Simulation summary

Formula & Symmetry & System & Theory & Remark & Result & observed \\
\hline
Hg$_3$Zn$_5$S$_3$Se$_5$ & P3m1 & neutral selenium-site vacancy (site 5 of 5), calculated in a cell of 48 atoms & HSE06 & - & calculated largest E$_g$ near the Fermi energy 1.101 eV; calculated occupied-unoccupied gap 1.101 eV & - \\
Ga$_2$Al$_4$AsSb$_5$ & Pmm2 & - & HSE06 & - & calculated largest E$_g$ near the Fermi energy 1.261 eV; calculated occupied-unoccupied gap 1.261 eV & - \\
Ge$_6$SSe$_4$Te & P1 & - & HSE06 & - & calculated largest E$_g$ near the Fermi energy 0.490 eV; calculated occupied-unoccupied gap 0.490 eV & - \\
In3P2As & Pm & Sb substituting for P (site 3 of 4), 12.5% Sb & B1WC & - & calculated largest E$_g$ near the Fermi energy 0.677 eV; calculated occupied-unoccupied gap 0.677 eV & - \\
Pb$_2$SnS$_2$Te & P3m1 & - & HSE12s & - & calculated largest E$_g$ near the Fermi energy 0.520 eV; calculated occupied-unoccupied gap 0.520 eV & - \\
Ga3Al2As3Sb2 & C2 & Se substituting for As (next to 4 Al), 1 in 9 & HSE06 & - & calculated largest E$_g$ near the Fermi energy 0.790 eV; calculated occupied-unoccupied gap 0.000 eV & - \\
scandium vanadate & C2/c & hafnium-on-scandium substitution, on 1 of 4 sublattice sites & DD-RSH-CAM & doubtful: the run may have ended in a false, metastable or unconverged electronic or spin state & calculated largest E$_g$ near the Fermi energy 2.047 eV; calculated occupied-unoccupied gap 0.000 eV; largest atomic spin magnetic moment 0.614 μ_B & undoped ScVO4 (I41/amd): optical gap = 3.49 eV (77 K, lowest band of the luminescence excitation spectrum) \\
TaCoSi & F$\bar{4}$3m & - & r2SCAN & - & calculated largest E$_g$ near the Fermi energy 1.459 eV; calculated occupied-unoccupied gap 1.459 eV & - \\
ZnN$_2$F$_2$ & C2/m & carbon-on-nitrogen substitution, on 1 of 14 sublattice sites & DSH & doubtful & calculated largest E$_g$ near the Fermi energy 5.696 eV & - \\
wolframite-type magnesium molybdate & - & bismuth-on-molybdenum substitution, on 1 of 4 sublattice sites & PBEsol & - & calculated largest E$_g$ near the Fermi energy 2.094 eV; calculated occupied-unoccupied gap 0.000 eV & undoped MgMoO4 (C2/m): band gap = 4.97 eV (single crystal, optical absorption edge) \\
BaCoS$_2$O$_8$ & C2/m & neutral oxygen-site vacancy (site 3 of 3), calculated in a cell of 36 atoms & r2SCANh & - & calculated largest E$_g$ near the Fermi energy 3.350 eV; calculated occupied-unoccupied gap 3.350 eV; total spin magnetic moment of the cell 9 μ_B; largest atomic spin magnetic moment 2.702 μ_B & - \\
cubic boron arsenide & F$\bar{4}$3m & bismuth-on-arsenic substitution, on 1 of 27 sublattice sites & SCAN+rVV10 & - & calculated largest E$_g$ near the Fermi energy 1.301 eV; calculated occupied-unoccupied gap 1.301 eV & undoped BAs (cubic (zinc blende), F-43m): band gap = 1.82 eV (single crystal, 300 K, UV-visible absorption) \\